| compound | symmetry | system | functional | volume [Å³ per atom] | experiment |
|---|---|---|---|---|---|
| SnSi4Ge5 | I-4, No. 82 | -1.6% uniaxial strain along [001] | DFT (PBEsol) | 22.5 | - |
| ScGa2AlO6 | Cm, No. 8 | - | SevenNet-0+D3(BJ) (machine-learned potential) | 10.5 | - |
| In3GaSbAs3 | Pmm2 | - | DFT (PBEsol) | 28.3 | - |
| Sn6SiC3 | R3m, No. 160 | - | vdW-DF2 | 24.5 | - |
| Hg4SnSeTe4 | R3m, No. 160 | - | DFT (LDA) | 26.4 | - |
| Y4AsO4Cl | P2/m, No. 10 | - | DFT (r2SCAN) | 17.2 | - |
| Ti4CN | I-4m2, No. 119 | - | DFT (PBE) | 13.1 | - |
| KYS2 | R-3m, No. 166 | - | SevenNet-l3i5 (machine-learned potential) | 26.3 | volume = 25.54 Å³/atom (293 K, diffraction) |
| ZrCo2 | Fd-3m, No. 227 | - | DFT (PBEsol) | 13.1 | volume = 13.89 Å³/atom (diffraction) |
| SiGe2C | P-4m2 | +0.5% uniaxial strain along [100] | PET-MAD-S 1.6 (machine-learned potential) | 16.4 | - |
| In3PAsSb | Cm, No. 8 | - | SevenNet-0 (machine-learned potential) | 30.6 | - |
| MgCd7O8 | Pm, No. 6 | - | DFT (PBE) | 16.6 | - |